DFT results

The (100) surface of Mn4Al3 in C2/m was studied in r2SCAN, where its work function φ equals 4.16 eV.
the (021) Na2PtS2 surface in Cmc2_1 was studied in r²SCAN+rVV10, where its surface energy γ equals 0.56 J/m2.
In experiments on Tl2TeS3 (Pnma), the smallest direct gap is 1.61 eV (UV/Vis/NIR absorption). Tl2TeS3 in Pnma was studied in HSE06, where its theoretical bandgap equals 1.71 eV.
Within r2SCAN, the (100) surface of YMn4Al8 in I4/mmm is found to have a surface energy γ of 1.55 J/m2.
the (010) Sc2Ti3Si4 surface in Pnma was studied in r2SCAN, where its work function φ equals 4.86 eV.
Within r2SCAN, Ti4NbN4 in I4/m is found to have a net spin moment of 0.00 μB per atom.
the (105) MgZrN2 surface in I4_1/amd was studied in r2SCAN, where its surface energy γ equals 1.62 J/m2.
As measured, In2Te (phase not stated) has a density of 6.47 g/cm³. In2Te in P4/nmm was studied in r²SCAN+rVV10, where its D_calc equals 6.78 g/cm^3, its signed distance to the hull of all other phases (positive above) equals 110 meV/atom, its cohesive energy of the solid equals 2.78 eV per atom and its density of states at the Fermi energy equals 0.24 per eV per atom.
Cr8O21 in P-1 was studied in r2SCAN, where its D_calc equals 3.09 g/cm^3, its signed distance to the hull of all other phases (positive above) equals 25 meV/atom and its cohesive energy of the solid equals 4.82 eV per atom.
In2Te2S in Imm2 was studied in AFQMC on the volume (against r²SCAN+rVV10), where its auxiliary-field quantum Monte Carlo correction to the volume equals -1.1 %.
Within r2SCAN, Mn2FeIrP2 in Pmc21 is found to have a cell volume per atom of 12.9 Å³/atom.
Within derived from the RPA on the spins' coupling (on r²SCAN+U's orbitals), InMoF6 in R-3 (remark: too small to rank the orders) is found to have an EFM − E_AFM for the lowest antiparallel configuration (RPA) of 0.4 meV per magnetic atom.